According to r2SCAN, Bi2Fr9Sb (#71) (-1.5% biaxial strain parallel to (010)) has a cell volume per atom of 54.1 Å³ per atom.
At the HSE06+D3 level, Bi2SSb2Te5 (#10) (+1% biaxial strain parallel to (001)) shows a cell volume per atom of 32.2 Å³ per atom.
According to r2SCAN, TiGeO4 (I-4m2) has a cell volume per atom of 11.0 Å³ per atom.
At the PBEsol level, Ga2MgO4 (#160) shows a cell volume per atom of 10.3 Å³ per atom.
According to PET-OMat-S (machine-learned potential), Mn8Pt (#139) has a cell volume per atom of 12.5 Å³ per atom.
At the MACE-MPA-0 (machine-learned potential) level, BaS4Ti (#15) (+2% biaxial strain parallel to (100)) shows a cell volume per atom of 28.5 Å³ per atom.
At the r2SCAN level, Ba2Mo3O8 (#12) shows a cell volume per atom of 15.7 Å³ per atom.
Measurements on TiSe2 (P-3m1) at ambient pressure find a volume of 21.60 Å³/atom (diffraction). According to r2SCAN+D3(BJ), TiSe2 (R-3m) (at 2 GPa) has a cell volume per atom of 22.6 Å³ per atom.
According to r2SCAN, CGa2V6 (#139) (-1.5% biaxial strain parallel to (100)) has a cell volume per atom of 12.7 Å³ per atom.
At the r2SCAN level, Hf3PtSb2Zr3 (#189) (+2% biaxial strain parallel to (0001)) shows a cell volume per atom of 22.1 Å³ per atom.
According to r2SCAN+rVV10, NbSe8Sn2Ti (#156) (-3% biaxial strain parallel to (0001)) has a cell volume per atom of 23.3 Å³ per atom.
At the PBEsol level, BiLaS (#129) (-1.6% biaxial strain parallel to (001)) shows a cell volume per atom of 26.3 Å³ per atom.
According to r2SCAN, CrMoW2 (#123) has a cell volume per atom of 14.8 Å³ per atom.
According to PBEsol, Cu4CdHgSn2Te8 (Amm2) (at 4 GPa) has a cell volume per atom of 27.6 Å³ per atom.
According to PBEsol, Cd7HgS7Se (#160) has a cell volume per atom of 25.3 Å³ per atom.
According to PBEsol, Cu5Au5Sn2 (P2) (at 7.5 GPa) has a cell volume per atom of 14.8 Å³ per atom.
At the PBEsol level, Au2Ca4O (#11) shows a cell volume per atom of 25.4 Å³ per atom.
In experiments on C7H9NO2S (P1) at ambient pressure, the volume is 10.14 Å³/atom (295 K, diffraction). According to rVV10, C7H9NO2S (#1) (P = 2 GPa) (remark: doubtful: the cell isn't fully relaxed) has a cell volume per atom of 8.6 Å³ per atom.
According to r2SCAN, Pb3CdTe4 (R-3m) (-2.4% biaxial strain in the (0001) plane) has a cell volume per atom of 32.3 Å³ per atom.
According to PBEsol, Ag2Co2Cu3 (#160) (P = 6 GPa) has a cell volume per atom of 12.3 Å³ per atom.
According to PBEsol, BaCa5O6 (#12) has a cell volume per atom of 14.8 Å³ per atom.
According to r2SCAN, AlGaS2Te (#9) has a cell volume per atom of 25.8 Å³ per atom.
At the AM05 level, C2FeN3Ti4 (#160) shows a cell volume per atom of 9.1 Å³ per atom.
According to HSE06+D3, C36H30Se6 (P-1) has a cell volume per atom of 11.5 Å³ per atom.